DFT results

Formula & Symmetry & Case & Method & Computed direct band gap [eV] & experiment \\
\hline
InPS4 & I-4 & - & revPBE & 2.48 & band gap = 3.44 eV \\
palladium(II) selenide & P4_2/mbc & geometry optimized with r2SCAN & HISS & 1.39 & - \\